crystal & space group & theory & formation enthalpy [eV atom⁻¹] & experimental value \\
\hline
Cu$_{5}$Sc$_{4}$Sr & P4/mmm & r²SCAN & -0.17 & - \\
PZT 50/50 & Cm & r²SCAN & -2.62 & - \\
B$_{2}$Ce$_{3}$Ni$_{13}$ & P6/mmm & r²SCAN & -0.38 & - \\
Ac$_{4}$FeNi$_{3}$O$_{12}$ & P$\bar{1}$ & r2SCAN+U & -2.58 & - \\
InMnPd$_{2}$ & P4/mmm & r²SCAN & -0.54 & - \\
GaP$_{4}$Sr$_{4}$ & P4$_{2}$/nmc & r2SCAN+rVV10 & -1.13 & - \\
CsCeGeTe3 & Cmcm & r2SCAN+rVV10 & -1.04 & - \\
RbBaGaTe3 & Cmcm & r2SCAN+rVV10 & -1.20 & - \\
ruthenium(IV) oxide & C2/m & r²SCAN & -1.11 & RuO2 (P42/mnm): formation enthalpy -313.5 kJ/mol (298.15 K, solid-electrolyte emf with measured heat capacities) \\
Cs$_{3}$Er$_{2}$LaSe$_{6}$ & C2/m & r2SCAN+rVV10 & -2.05 & - \\
B$_{2}$LuRu$_{3}$ & P6/mmm & r²SCAN & -0.51 & - \\
BrCa$_{2}$N$_{2}$ & C2/c & r²SCAN & -1.27 & - \\
CoGaSn & F-43m & r²SCAN & 0.00 & - \\
CsF$_{6}$NbRb & P$\bar{3}$1c & r²SCAN & -3.23 & - \\
Br$_{6}$Rb$_{3}$Zn & Cmc2$_{1}$ & r2SCAN+rVV10 & -1.47 & - \\
La4AgC & C2/c & r²SCAN & -0.12 & - \\